Calculated properties

We ran BLYP on ScNaAs₂O₇ (C2) ((001) in-plane biaxial strain of +1%) and found that its volume is 14.2 Å³ per atom.

We ran vdW-DF2 on Mg3LaY2Ag3 (Amm2) and found that its theoretical E_gap is 0.00 eV.

When platinum(IV) fluoride (PtF₄) (I4₁md) (uniaxially strained by +1.5% along [110], zero transverse strain) is calculated with BLYP, the strain energy is 0.666 meV atom⁻¹ and the uniaxial stress σ (positive in tension) is 1.091 GPa.

We ran rev-vdW-DF2 on SnAsS₃ (R3̄) (fixed SnPS₃ cell) and found that its theoretical E_gap is 0.59 eV.

When Mo₃W₂Ta₄ (P3̄m1) is calculated with SOGGA, the electronic density of states near the Fermi level (within about 0.2 eV) is 0.576 states/eV per atom.

We ran GGA-PBEsol on GaIrCa₂O₆ (C2/m) ((010) in-plane biaxial strain of -0.75%) and found that its magnetic moment is 0.16 μB per atom.

When CsAgF4 (P4/mmm) is calculated with GGA-PBEsol, the index of refraction n for 193 nm light is 1.392 and the k at 193 nm is 0.030.

When silver indium ditelluride (AgInTe₂) (Pmc2₁) is calculated with r2SCAN meta-GGA, the median energy of optical transitions is 3.844 eV and the relative energy E_rel (reference: Pna21 ordering) is 4.059 meV atom⁻¹.

We ran N12 on nickel monosilicide (NiSi) (C2/m) and found that its volume is 11.8 Å³ per atom. In the lab, NiSi (Pnma) shows a volume of 12.15 Å³/atom (diffraction).

When CrLaN₂ (P3₁21) is calculated with MACE-MPA-0 (machine-learned potential), the volume is 14.4 Å³ per atom.

When CdAuF5 (P-1) (-1.5% biaxial strain in the (001) plane) is calculated with GGA-PBEsol, the directionally averaged hole effective mass (harmonic mean) is 1.933 m0, the strain energy is 1.552 meV atom⁻¹ and the average in-plane stress (σ_xx + σ_yy)/2 (tensile > 0) is -1.023 GPa.

We ran PET-OMAD-S (machine-learned potential) on As₂Sb₂Se₃Te₃ (P2/m) (remark: doubtful: it includes the strain energy of another functional's geometry) and found that its ΔE_f is -0.11 eV per atom.

We ran GW (G0W0@PBEsol) on Bi12HfO20 (I23) and found that its theoretical minimum vertical band gap is 3.645 eV.

When AgGdSe₂ (I4₁md) is calculated with GGA-PBEsol, the largest atomic spin magnetic moment is 6.739 μ_B.

When TiMn2Te6 (C2/m) is calculated with DFT-LDA, the electronic density of states near the Fermi level (within about 0.2 eV) is 0.602 states/eV per atom, the spin polarisation near the Fermi level is -46.13 % and the largest atomic spin magnetic moment is 2.655 μ_B.

We ran MACE-MPA-0 (machine-learned potential) on AlTlO₂ (Ima2) (remark: without LO-TO splitting) and found that its highest phonon wavenumber at q = 0 (without LO–TO splitting) is 802 cm^-1.

We ran MACE-MPA-0 (machine-learned potential) on Mn2InAl (P4/mmm) (remark: doubtful: the cells may differ in a second way, such as a distortion that only some of them made, so their differences needn't come from the stated change) and found that its ΔE_f is -0.03 eV per atom.

When CaSnCl6 (R-3) (on the lattice of CaTiCl6) is calculated with DFT-LDA, the theoretical E_gap is 2.32 eV.

We ran LAK on SnInAg (F4̄3m) and found that its ΔE_f is 0.10 eV per atom.

When PtCe (Cmcm) (uniaxial strain ε = +3.6% along [100]) is calculated with GGA-PBEsol, the theoretical E_gap is 0.00 eV. In the lab, unstrained PtCe (CrB type, Cmcm) shows a band gap of 0 eV (a metal, no gap).

When Ni₈Ir (I4/mmm) is calculated with SevenNet-l3i5 (machine-learned potential), the volume is 11.2 Å³ per atom.

We ran mBEEF on silicon(IV) sulfide (SiS₂) (C2/m) (remark: doubtful: it includes the strain energy of another functional's geometry) and found that its ΔE_f is -0.42 eV per atom. Experimentally, SiS2 (Ibam) has a formation enthalpy of -250.6 kJ/mol (298 K).

We ran GFN1-xTB (tight binding) on SiGe (P3m1) and found that its volume is 23.1 Å³ per atom.

When Sr2TiRuO6 (I4/mmm) is calculated with r2SCAN meta-GGA, the lattice parameter a is 5.539 Å, the c lattice constant is 7.825 Å, the D_calc is 5.812 g/cm3 and the mean nearest-neighbour distance is 2.113 Å.

When Ca₂CPNIBr (Pm) is calculated with MACE-MPA-0 (machine-learned potential), the lowest optical phonon frequency at Γ (imaginary shown as negative) is 36.95 cm^-1.

We ran GGA-PBEsol on NbNi7 (P-6m2) and found that its lowest optical phonon frequency at Γ (imaginary shown as negative) is 123.0 cm^-1.

We ran BEEF-vdW on In₃AgSb₃ (I4mm) (P = 1.5 GPa) and found that its volume is 26.1 Å³ per atom.

When Al₅GaP₅As (P3m1) ((0001) in-plane biaxial strain of -3.6%) is calculated with GGA-PBEsol, the electron band mass is 0.31 m0.

We ran DFT-LDA on PbAg₂Pd₃ (Cmmm) (remark: doubtful: it includes the strain energy of another functional's geometry) and found that its ΔE_f is -0.15 eV per atom.

We ran r2SCAN meta-GGA on Zr₂TiHfO₂ (P1) (P = 1.5 GPa) and found that its volume is 14.8 Å³ per atom.

When V₂MgO₄ (I4₁/amd) (P = 2.5 GPa) is calculated with SCAN, the largest atomic spin magnetic moment is 1.749 μ_B. When V2MgO4 (I41/amd) at ambient pressure is measured, the ordered moment is 0.7 μB (for V, neutron diffraction).

When Sn3S3Se2Te (P3m1) (+1.6% biaxial strain in the (0001) plane, other dimensions held) is calculated with r²SCAN+rVV10, the theoretical E_gap is 0.00 eV.